{"compound": "rhombohedral TlSrBr₃", "space_group": "R3c", "method": "PBEsol", "bulk elastic modulus [GPa]": 20}
{"compound": "tetragonal LaVO4", "space_group": "I41/amd", "lab value": "LaVO4 (I41/amd): bulk modulus = 93 GPa (nanostructure, high-pressure XRD)", "method": "r²SCAN", "bulk elastic modulus [GPa]": 116}
{"compound": "orthorhombic BaPbSn₂F₈", "space_group": "Imm2", "method": "r²SCAN", "bulk elastic modulus [GPa]": 38}
{"compound": "orthorhombic ZrAl₂Si", "space_group": "Cmcm", "method": "PBEsol", "bulk elastic modulus [GPa]": 118}
{"compound": "monoclinic HfTaIr₂", "space_group": "Pm", "method": "PBEsol", "remark": "doubtful: two programs disagree under PBEsol", "bulk elastic modulus [GPa]": 224}
{"compound": "CaLaAu2As2", "space_group": "P-3m1", "method": "SevenNet-0 (machine-learned potential)", "bulk elastic modulus [GPa]": 70}
{"compound": "tetragonal TaNiTi₂", "space_group": "P4/mmm", "method": "PBEsol", "bulk elastic modulus [GPa]": 162}
{"compound": "rhombohedral SrSnSe₂", "space_group": "R3̄m", "method": "PBEsol", "bulk elastic modulus [GPa]": 50}
{"compound": "NiSiGe", "space_group": "Pmn21", "method": "PBEsol", "bulk elastic modulus [GPa]": 137}
{"compound": "trigonal SrLaAu₂P₂", "space_group": "P3̄m1", "method": "PBEsol", "bulk elastic modulus [GPa]": 86}
{"compound": "orthorhombic WVC₂", "space_group": "Pmm2", "method": "HSE06", "bulk elastic modulus [GPa]": 359}
{"compound": "tetragonal BaAuGaSn₂", "space_group": "I4mm", "method": "PBEsol", "bulk elastic modulus [GPa]": 61}